Crystal; Space group; Case; Method; Result; experiment
lanthanum palladium aluminum silicide La₂Pd₃AlSi₄; P-4m2, tetragonal; (001)-oriented surface, terminated by half a layer of La, with Pd beneath; r²SCAN; WF 1.76 eV; -
palladium gold silicide Pd₅AuSi; P4/mmm, tetragonal; -; r²SCAN; cell volume per atom 15.4 A^3/atom; -
Sr3(BO3)2; R-3c; (10-11) surface, ending in O over SrBO, from the bulk band edges; HSE06; E_vac − E_VBM 4.85 eV; -
G-lanthanum disilicate; -; -; r²SCAN; cell volume per atom 14.3 A^3/atom; La2Si2O7 (P-1): volume = 13.17 Å³/atom (diffraction)
Rb₂Sb₂Se₃S; P1, triclinic; -; r2SCAN+rVV10; calculated bandgap 1.68 eV; -
InSbSe; Pm, monoclinic; Hᵢ; r2SCAN+rVV10 with HSE06 band edges; "ZPL (e⁻ capture at q = 0) 0.84 eV; reorganization energy for electron capture by the q = 0 defect 0.62 eV"; -
shcherbinaite (vanadium pentoxide); -; hole trapped by its own lattice distortion; r2SCAN+rVV10; "EST 0.38 eV; Et − Ev 1.25 eV; distortion energy E_dist 0.87 eV; activation energy for hopping 0.16 eV"; -
LaTa3O9; Pnma; (100) surface, ending in Ta2O3 over O; r²SCAN; calculated E_gap at the surface 3.13 eV; -